Computed values

Formula & Space group & Case & lab value & Theory & Remark & Top optical phonon [cm-1] \\
\hline
trigonal ZrSSe & P3m1 & +2.4% [11-20] uniaxial strain & - & PET-OMAD-S+D3(BJ) (machine-learned potential) & without LO-TO splitting & 317 \\
orthorhombic Ba$_{2}$OBr$_{2}$ & Cmmm & - & - & SevenNet-0 (machine-learned potential) & without LO-TO splitting & 339 \\
hexagonal Mg$_{4}$PCl$_{5}$ & P-62m & - & - & PET-OMAD-S (machine-learned potential) & without LO-TO splitting & 380 \\
GeTaCSn & P3m1 & - & - & SevenNet-l3i5 (machine-learned potential) & without LO-TO splitting & 582 \\
B2 HfRu & Pm-3m & - & - & DFT-PBE & without LO-TO splitting & 163 \\
ZrPdS4 & P2/m & +2.4% biaxial strain in the (100) plane, other dimensions held & - & r2SCAN+rVV10 & without LO-TO splitting & 325 \\
cubic GaAuLi$_{2}$ & F-43m & pressurized to 5 GPa & - & r2SCAN+SOC & without LO-TO splitting & 430 \\
tetragonal AlGaP$_{2}$ & P-4m2 & +1.2% (110) biaxial strain & - & DFT-PBEsol & without LO-TO splitting & 426 \\
RuAl2 & I4/mmm & +1% uniaxial strain along [100] & - & DFT-PBEsol & without LO-TO splitting & 450 \\
monoclinic GeSn$_{2}$N$_{4}$ & P2$_{1}$/m & - & - & PET-OMat-S (machine-learned potential) & without LO-TO splitting & 807 \\
rhombohedral InBi$_{3}$S$_{3}$Se$_{3}$ & R3m & - & - & PBE+D3(BJ) & without LO-TO splitting & 254 \\
rhombohedral AlGa$_{2}$ScO$_{6}$ & R3 & - & - & SevenNet-l3i5 (machine-learned potential) & without LO-TO splitting & 661 \\
trigonal In$_{2}$Ti$_{4}$NO & P-3m1 & - & - & MACE-MPA-0 (machine-learned potential) & without LO-TO splitting & 510 \\
CuAu-ordered InCuSe$_{2}$ & - & - & InCuSe2 (I-42d): highest zone-centre phonon 212 cm⁻¹ (unpolarised far-infrared reflectivity) & vdW-DF2 & without LO-TO splitting & 179 \\
Hg5Se2Te3 & I-4m2 & - & - & AM05+U & without LO-TO splitting & 150 \\
In2GaTl2Sb5 & Imm2 & - & - & MACE-MPA-0 (machine-learned potential) & without LO-TO splitting & 184 \\
cubic HfMgO$_{3}$ & Pm-3m & - & - & CHGNet 0.3.0 (machine-learned potential) & without LO-TO splitting & 669 \\
ScMg2TaS6 & Fm-3m & - & - & PET-OMat-S (machine-learned potential) & without LO-TO splitting & 481 \\
Na6LiCuS4 & C2/m & - & - & DFT-PBE & without LO-TO splitting & 486 \\
WSSe & - & 2D sheet, -1% in-plane biaxial strain & - & DFT-PBEsol & without LO-TO splitting & 423 \\
InPb & Pm-3m & - & - & DFT-PBE & without LO-TO splitting & 73 \\
hexagonal HfBaS$_{3}$ & P6$_{3}$/mmc & - & - & PET-OMat-S (machine-learned potential) & without LO-TO splitting & 355 \\
alpha-PtO2 & P-3m1 & - & highest zone-centre phonon 560 cm⁻¹ (α, Eg, highest of Raman-active modes only, Raman scattering) & r2SCAN+rVV10 & without LO-TO splitting & 573 \\
tetragonal SnTaC$_{2}$ & P-4m2 & - & - & MACE-MPA-0 (machine-learned potential) & without LO-TO splitting & 500 \\
tetragonal Cd$_{5}$S$_{2}$Se$_{2}$Te & I-4m2 & -4.5% uniaxial deformation along [001], cell otherwise fixed & - & DFT-PBEsol & without LO-TO splitting & 290 \\
Ge$_{2}$SSe & - & 2D sheet, uniaxially strained in-plane by +0.5%, normal to a shortest lattice vector & - & CHGNet 0.3.0 (machine-learned potential) & doubtful: it relaxed to a cell whose proportions differ from the given one's by over 8%; without LO-TO splitting & 231 \\
In5GaP6 & P3m1 & - & - & GFN1-xTB (tight binding) & without LO-TO splitting & 364 \\
CsLaS2 & R-3m & - & - & PET-OMAD-S (machine-learned potential) & without LO-TO splitting & 221 \\
rhombohedral ZnMgO$_{2}$ & R3m & - & - & DFT-PBEsol & without LO-TO splitting & 612 \\
cubic AgYCs$_{2}$F$_{6}$ & Fm-3m & +4.5% (110) biaxial strain & - & DFT-PBE & without LO-TO splitting & 447 \\
tetragonal Sb & I4$_{1}$/amd & - & Sb (R-3m): highest zone-centre phonon 150 cm⁻¹ (at room temperature, by Raman spectroscopy, on crystalline antimony of 99.999% purity) & DFT-PBEsol & without LO-TO splitting & 109 \\
CdPSe3 & - & sheet, +4% biaxial strain in its plane & - & DFT (r2SCAN) & without LO-TO splitting & 471 \\